1. ordered Hg0.25Zn0.75S in P3m1, #156: PBE volume 22 Å³/atom
2. niobium manganese silicide Nb5Mn5Si6 in P31m, #157, at 4 GPa: r2SCAN (remark: doubtful) volume 14 Å³/atom
3. SnSi6C7 in R3m, #160, uniaxial [1-100] strain of +1.5%: PBEsol volume 11 Å³/atom
4. TiSiC2 in P3m1, #156: PBEsol volume 12 Å³/atom
5. calcium iron oxide Ca4Fe6O13 in Fmm2, #42: PBE+U volume 17 Å³/atom
6. Ag-Cu-Al compound Ag4CuAl5 in P-6m2, #187, uniaxial [0001] strain of -1.5%: PET-MAD-S 1.6 (machine-learned potential) volume 16 Å³/atom
7. Ta-Ga compound Ta2Ga in P6_3/mmc, #194: PBE volume 17 Å³/atom
8. Tl2CO in P3m1, #156: PBEsol volume 18 Å³/atom
9. HfTi3N4 in R-3m: PBEsol volume 10 Å³/atom
10. Ru-Ni-Sn compound RuNiSn8 in I-4c2, #120: SevenNet-0 (machine-learned potential) volume 23 Å³/atom
11. CuPt-type GaAs0.5Sb0.5: PET-OMat-S (machine-learned potential) volume 27 Å³/atom
12. ThCr2Si2-type YIr2Si2, at 3 GPa: SevenNet-0 (machine-learned potential) volume 16 Å³/atom [experiment: YIr2Si2 (P4/nmm) at ambient pressure: volume 16.12 Å³/atom (293 K, diffraction)]